compound	space group	system	functional	remark	result	experiment
Au3Ag2In2Bi3	C2/m, no. 12	-	PBEsol	-	cell volume per atom 23.7 Å³/atom	-
Sc2GaBi3	P-6m2, no. 187	-	PBE	-	cell volume per atom 28.9 Å³/atom	-
B32 LiGa	-	using the LiAl cell parameters	PBEsol	doubtful	average DOS within approximately ±0.2 eV of the Fermi level 0.162 states/eV per atom	-
TiReSe3Te	P3m1, no. 156	at p = 6 GPa	rev-vdW-DF2	-	average DOS within approximately ±0.2 eV of the Fermi level 0.894 states/eV per atom	-
MnCoNi2	Pmmm	-	PBE	-	cell volume per atom 11.2 Å³/atom	-
Cu2OF2	C2/m, no. 12	-	LDA	-	calculated E_gap 0.00 eV	-
In4NPAs2	Pm, no. 6	-1.2% [010] uniaxial strain	PBE	-	cell volume per atom 24.8 Å³/atom	-
zinc-blende AlAs	F-43m	+6.75% shear strain between [110] and [001]	PBEsol	-	static dielectric constant κ 11.7	unstrained AlAs (zincblende, F-43m): static permittivity 10.1 (298 K)
RuCo	C2/m, no. 12	+0.75% [010] uniaxial strain	MACE-MPA-0 (machine-learned potential)	-	cell volume per atom 12.4 Å³/atom	-
Al2O3	R-3, no. 148	uniaxial [0001] strain of +2%, laterally clamped	PBEsol	doubtful	birefringence (ne − no) -0.034	unstrained Al2O3 (corundum, R-3c): size of the birefringence 0.0082 (at 589 nm)
Ge2SSe	Pmn21, no. 31	-0.5% [100] uniaxial strain	rev-vdW-DF2	-	first-shell S bond distance (max.) 2.491 angstrom; mean lateral strain ε_lat 0.274 %	-
PdAg3	I4/mmm, no. 139	+3% [001] uniaxial strain	r2SCAN	-	average DOS within approximately ±0.2 eV of the Fermi level 0.277 states/eV per atom; average Fermi velocity 10.66 10⁵ m/s	-
ScGa4AlN6	Cm, no. 8	-	PBE	-	formation energy from the elements -0.77 eV per atom	-
WMoSe4	P-6m2, no. 187	-	LDA	-	calculated minimum direct band gap 1.261 eV	WMoSe4 (alloy, P63/mmc): smallest direct gap 1.56 eV (optical absorption at room temperature)
PrBiSe2Cl2	P4mm, no. 99	-	SevenNet-0+D3(BJ) (machine-learned potential)	without LO-TO splitting	highest phonon wavenumber at q = 0 (without LO–TO splitting) 253 cm⁻¹	-
In2Ga4P5As	Cm, no. 8	-1.2% [100] uniaxial strain	revPBE	-	calculated E_gap 0.86 eV	-
TaWCo4	F-43m, no. 216	-	EAM (force field)	-	arithmetic mean of the Voigt and Reuss shear moduli 76.87 GPa; Hill-averaged Young's modulus 205.3 GPa; stiffness matrix element C11 289.1 GPa; stiffness matrix element C12 167.2 GPa; stiffness matrix element C44 89.81 GPa; Poisson's ratio (Hill) 0.335	-
RhCoCuNi	C2, no. 5	-	AM05	doubtful: it includes the strain energy of another functional's geometry	formation energy from the elements 0.15 eV per atom	-
NiAs-type MoN	-	-1.5% [0001] uniaxial strain	LAK	-	average DOS within approximately ±0.2 eV of the Fermi level 0.451 states/eV per atom; average Fermi velocity 7.193 10⁵ m/s	-
MnCoPtNi	Pmmm, no. 47	-	PBE	-	average DOS within approximately ±0.2 eV of the Fermi level 1.246 states/eV per atom; average Fermi velocity 2.593 10⁵ m/s; spin polarization ratio near the Fermi energy -3.00 %; maximum atom-resolved spin moment 3.110 μB	-
Sc2InN3	P-3m1, no. 164	-	r2SCAN	-	calculated E_gap 1.41 eV	-
Mn6CuAl	P4/mmm, no. 123	-	PBEsol	doubtful	average DOS within approximately ±0.2 eV of the Fermi level 1.117 states/eV per atom; spin polarization ratio near the Fermi energy 29.53 %; maximum atom-resolved spin moment 1.906 μB	-
OsIrS4	P2/m, no. 10	at p = 1.5 GPa	LDA	-	calculated E_gap 0.00 eV	-
Ti3NbCo8	R3m, no. 160	-	MACE-MPA-0 (machine-learned potential)	-	incompressibility 195 GPa	-